Simulation summary

BaSrSTe [R3m, rhombohedral] | MS1 | cell volume per atom 35.7 Å³ per atom
PbGe4SiN8 [I-4, tetragonal], +0.8% uniaxial deformation along [001] | HSE06 | theoretical lowest direct band-gap energy E_dir 2.783 eV | strain energy per atom 0.349 meV atom⁻¹ | uniaxial stress (tension positive) 1.306 GPa
CoCuSb3 [P63mc] | MACE-MPA-0 (machine-learned potential) (remark: without LO-TO splitting) | top zone-centre optical mode 169 cm^-1
C22H14N2 [P21/c, monoclinic], P = 4 GPa | rVV10 | harmonic mean of the directional hole effective masses 1.579 m_e
Al2SbAs [R-3m] | PBE0 | theoretical band gap 1.24 eV
LaHgGa [P63/mmc] | r²SCAN | average DOS within approximately ±0.2 eV of the Fermi level 0.623 states/eV per atom
Be4CdTe5 [P3m1, trigonal] | PBEsol | E_form -0.29 eV per atom
Ba2PbScTi2O9 [P-3m1, trigonal] | MACE-MPA-0 (machine-learned potential) | lowest q = 0 optical phonon frequency ν_opt (minus sign if imaginary) -98.16 cm^-1
C2H12Ga2N2 [P21/c, monoclinic] | r²SCAN+D4 | average electron effective mass 1.15 m_e
K2AgF3 [P-3m1] | WC | single-crystal elastic constant C33 55.40 GPa | single-crystal elastic constant C44 13.43 GPa | Poisson's ratio (Voigt–Reuss–Hill average) 0.374 | vL (polycrystal) 3.898 km s⁻¹ | transverse sound velocity vt of the polycrystalline aggregate 1.748 km s⁻¹ | θD from elastic constants 227.8 K
ScTaO4 [Cmmm, orthorhombic], +2% [010] uniaxial strain, lateral dimensions fixed | PBEsol | strain energy per atom 3.988 meV atom⁻¹ | uniaxial stress (tension positive) 5.633 GPa
UAsTe [P4/nmm, tetragonal] | PBEsol | length of lattice vector a 4.072 angstrom | c-axis length 8.653 angstrom | crystal density 10.20 g/cm³ | avg. NN distance rNN 2.968 angstrom | shortest bond length from As to its first coordination sphere 2.879 angstrom | maximum first-shell bond length around arsenic 2.958 angstrom [experiment: a = 4.167, c = 8.764 Å (diffraction); UAsTe (UGeTe type, I4/mmm): density = 9.836 g/cm³ (X-ray diffraction)]
Y6AsBi3Sb2 [C2, monoclinic], +3% uniaxial deformation along [100] | PET-OMAD-S (machine-learned potential) | cell volume per atom 28.9 Å³ per atom
ilmenite NiTiO3 | HSE06 | cell volume per atom 10.1 Å³ per atom [experiment: volume = 10.08 Å³/atom (diffraction)]
Al3AsSb2 [Cm, monoclinic] | PET-MAD-S 1.6 (machine-learned potential) | E_form -0.03 eV per atom
Cr3Zn [Cmmm, orthorhombic] | SevenNet-0 (machine-learned potential) (remark: without LO-TO splitting) | top zone-centre optical mode 326 cm^-1
PtCoGeSi [Pm, monoclinic] | SevenNet-0 (machine-learned potential) | Hill shear modulus 40.62 GPa | Hill-averaged Young's modulus 112.0 GPa | Poisson's ratio (Voigt–Reuss–Hill average) 0.379 | vL (polycrystal) 4.464 km s⁻¹ | transverse sound velocity vt of the polycrystalline aggregate 1.970 km s⁻¹ | θD from elastic constants 274.2 K
K2NaUBr6 [Fm-3m] | r²SCAN (remark: doubtful: it includes the strain energy of another functional's geometry) | E_form -1.93 eV per atom
antiperovskite Sc3InN [Pm-3m] | PBEsol (remark: doubtful: two programs disagree under PBEsol) | k (589 nm) 2.825
Ti3MoSi2 [Fmm2, orthorhombic] | PET-MAD-S 1.6 (machine-learned potential) | Hill shear modulus 96.42 GPa | Hill-averaged Young's modulus 236.9 GPa | Poisson's ratio (Voigt–Reuss–Hill average) 0.228 | vL (polycrystal) 7.099 km s⁻¹ | transverse sound velocity vt of the polycrystalline aggregate 4.212 km s⁻¹ | θD from elastic constants 562.4 K
Sb [P4/mmm, tetragonal] | MS1 (remark: doubtful) | real part of the complex refractive index at 589 nm 0.426 [experiment: Sb (R-3m): refractive index = 3.027 (at 656 nm)]
BaSrLaTaO6 [Cm, monoclinic], +3% [001] uniaxial strain, lateral dimensions fixed | HSE06 | theoretical band gap 5.11 eV
Gd2BiO2 [I4/mmm], -1% biaxial strain in the (001) plane | PBEsol | cell volume per atom 19.9 Å³ per atom
Hf2Mn3Fe [R-3m, rhombohedral], +2.25% (10-10) biaxial strain, out-of-plane dimension fixed | PBEsol (remark: doubtful) | strain energy per atom 19.30 meV atom⁻¹